First-principles data

crystal  symmetry  system  method  result  experimental value
ReTlO4  I41/a  -  DD-r²SCANH with spin-orbit coupling  calculated band gap 5.06 eV  -
KAlO2  I-42d  ion: K, by: vacancy  the learned potential PET-MAD (on structures that it relaxed and DFT didn't)  migration barrier for K by vacancies, by a learned potential 0.11 eV; migration barrier for K by vacancies in all three directions, by a learned potential 0.11 eV  -
O3-VNaS2  R-3m  -  DFT-r2SCAN  volume 18.0 Å³ per atom  VNaS2 (R3m): volume 16.98 Å³/atom (diffraction)
AuLi2F5  I4/m  -  DFT-r2SCAN  density 4.66 g/cm³; cohesive energy 3.53 eV/atom  -
BeLi4O3  C2221  -  DFT-PBE  density 2.21 g/cm³; energy above competing phases 138 meV/atom; cohesive energy 4.37 eV/atom  -
MnHg7O2  C2/m  -  DFT-r2SCAN  volume 20.5 Å³ per atom  -
YLa2BC3  P4/mmm  -  DFT-r2SCAN  net magnetic moment 0.00 μB per atom  -
WICl2  Amm2  -  DFT-HSE06  formation energy -0.63 eV per atom  -
Ni2ZnO4  I41/amd  -  DFT-PBE  density 5.79 g/cm³; energy above competing phases -5 meV/atom; cohesive energy 4.27 eV/atom; states at Fermi level 0.56 per eV per atom  -
La2TeI2  R-3m  -  rev-vdW-DF2  volume 38.2 Å³ per atom  -
MnCa2SbO6  P21/c  -  r²SCAN+U+rVV10  net magnetic moment 0.00 μB per atom  -
Ir8Os3Lu5B2  P-6m2  -  DFT-r2SCAN  volume 16.0 Å³ per atom  -
CsCd2Se3  P1  -  r²SCAN+rVV10  formation energy -0.85 eV per atom  -
V2Hf5O13  Cm  -  DFT-PBE  formation energy -3.07 eV per atom  -
KAl(CO3)(OH)2  Cmcm  -  DD-r²SCANH  calculated band gap 10.08 eV  -
C3N  R-3m  -  DFT-r2SCAN  formation energy 0.24 eV per atom  -